Calculated properties

Compound	Symmetry	Case	Functional	Remark	Result	expt.
TiAuAg	I4mm	-	PBEsol	-	density of states within about 0.2 eV of the Fermi level 0.599 states/eV per atom; mean Fermi velocity 2.179 10⁵ m/s; spin polarisation near the Fermi level 30.10 %; largest spin moment on one atom 0.315 μB	-
intermetallic W2MoRh	No. 166	-	MACE-MPA-0 (machine-learned potential)	-	energy of formation 0.21 eV per atom	-
intermetallic PdIn5	No. 123	[110] axis strained uniaxially by +1.5%	r²SCAN	-	calculated band gap 0.00 eV	-
bismuth tungsten oxide Bi2WO6	No. 12	uniaxial ε_[010] = -4.5%, ε_⊥ = 0	mBJ	doubtful	mean electron mass 1.46 electron masses	-
CuEuSF	No. 129	[001] axis strained uniaxially by +1%	PBEsol	-	calculated band gap 0.00 eV	-
intermetallic Zr5Mn4Ru	No. 123	lattice parameters set to Nb5Mn4Ru values	mBEEF	doubtful	density of states within about 0.2 eV of the Fermi level 0.736 states/eV per atom; spin polarisation near the Fermi level -42.79 %	-
lithium cadmium indium telluride LiCd2InTe4	No. 121	-	PET-OMAD-S (machine-learned potential)	-	volume 33.3 Å³ per atom	-
L10 PtFe	-	-	HSE06	doubtful: it includes the strain energy of another functional's geometry	energy of formation -0.51 eV per atom	formation enthalpy -0.238 eV per atom (give or take 0.02)
GdAgOSe	P4/nmm	-	SevenNet-0 (machine-learned potential)	-	bulk modulus 78 GPa	-
MgIn2SiSe6	R-3	-	vdW-DF3-opt1	-	density of states within about 0.2 eV of the Fermi level 0.101 states/eV per atom	-
Al2CoIr2MnTi2	No. 115	-	PBEsol	-	lowest optical phonon at the zone centre (negative if imaginary) 125.8 cm⁻¹	-
Cu2NiSn	R3m	at 2.5 GPa	optB88-vdW	-	density of states within about 0.2 eV of the Fermi level 0.397 states/eV per atom	-
intermetallic Mn8Co10NiPd	No. 139	(001) in-plane biaxial strain of +1.2%	r²SCAN	-	density of states within about 0.4 eV of the Fermi level 0.868 states/eV per atom; spin polarisation near the Fermi level 22.66 %; largest spin moment on one atom 3.008 μB	-
ScInTe3	Cmc21	-	r2SCANh	-	calculated smallest direct gap 1.330 eV	-
ReV2S4Se2	No. 156	-	SevenNet-0 (machine-learned potential)	doubtful: it includes the strain energy of another functional's geometry	energy of formation -0.59 eV per atom	-
iron nitride Fe6N	No. 162	-	HSE06	-	calculated band gap 0.00 eV	-